At the DFT (PBE) level, NiRu (No. 166) shows a resistivity–mean free path product in the basal plane of 4.495 10⁻¹⁶ Ω m² and a ρλ along the c-axis of 4.881 10⁻¹⁶ Ω m².
According to PET-MAD-S 1.6 (machine-learned potential), α-CsHF₂ has a ΔHf of -2.4 eV per atom. When it is measured, the formation enthalpy is -904.2 kJ/mol, or -2.343 eV/atom (298 K).
At the PET-MAD-S 1.6 (machine-learned potential) level, rock-salt LiCl (Fm-3m) shows a volume of 17 Å³ per atom. In the lab, it shows a volume of 17.00 Å³/atom (diffraction).
According to DFT (PBEsol), hexagonal La₂O₂S has an average electron effective mass of 0.93 m₀.
According to B3LYP, α-LiMgN (No. 216) has a calculated Eg (direct) of 4.248 eV. Measurements on LiMgN (alloy, Fm-3m) find a band gap of 3.3 eV.
According to DFT (PBEsol), rock-salt NaF (Fm-3m) has a longitudinal sound speed in the polycrystalline material of 5.713 km/s, a S-wave velocity of the polycrystalline material of 3.365 km/s and a θD from the mean sound velocity of 478.1 K. In the lab, it shows a longitudinal speed of sound of 5.66 km/s (cubic, single crystal, 298 K), a transverse speed of sound of 3.33 km/s (isotropic speed) and a Debye temperature of 492 K (cubic, single crystal).
At the HSE06 hybrid DFT level, ScAuC (No. 186) shows a calculated bandgap of 0.5 eV.
At the HSE06@PBE level, AlB₃N₄ (No. 215) shows a calculated Eg (direct) of 4.998 eV.